Computed values

At the DFT (PBEsol) level, Sc3InN4 [C2/m] shows a min. optical phonon freq. at Γ (imag. as negative) of 133.8 cm-1 and an orientationally averaged electronic relative permittivity εr,∞ of 9.694. At the DFT (PBE) level, TaNbO5 [Pmm2] (-3% uniaxial deformation along [001]) shows a volume per atom of 13.9 Å³/atom. According to DFT (LDA), B1 CaTe has a G_Hill of 27.26 GPa, an isotropic Young's modulus in the Voigt–Reuss–Hill (VRH) scheme of 67.89 GPa, a second-order elastic constant C11 of 104.7 GPa, a second-order elastic constant C12 of 14.24 GPa and a second-order elastic constant C44 of 19.18 GPa. According to DFT (PBEsol), GaP [R-3m] (+2.4% biaxial strain parallel to (0001)) has an energy relative to the unstrained structure of 12.55 meV/atom and a half-trace of the in-plane stress tensor (compression negative) of 4.071 GPa. According to SevenNet-l3i5+D3(BJ) (machine-learned potential), In3GaSe3S [P3m1] has a ΔHf of -0.52 eV/atom. According to r2SCAN+D3(BJ), ZnSiN2 [P-6m2] (under 6 GPa pressure) has a volume per atom of 10.9 Å³/atom. According to DFT (PBE), tetragonal perovskite PbTiO3 has a volume per atom of 14.1 Å³/atom. Experiment gives PbTiO3 (P4mm) a volume of 12.68 Å³/atom (298 K, diffraction). According to DFT (PBEsol), RuCoIr [P3m1] (remark: not the ground state) has a net magnetic moment μ of 0.43 Bohr magnetons per atom. At the PBE+D3(BJ) level, WMo3S8 [Cmcm] shows a hole effective mass (harmonic mean over directions) of 0.700 m_0 and an energy difference ΔE with respect to the Pmm2 ordered configuration of -0.568 meV/atom. At the DFT (PBE) level, Mg7V [I4/mmm] (+2.4% biaxial strain parallel to (110)) shows a net magnetic moment μ of 0.00 Bohr magnetons per atom. According to DFT (r2SCAN), Cd2SeTe [P4/mmm] (under 1.5 GPa pressure) has a volume per atom of 25.1 Å³/atom. At the PET-OMAD-S (machine-learned potential) level, YIn2N3 [P-3m1] shows a bulk elastic modulus of 161 GPa.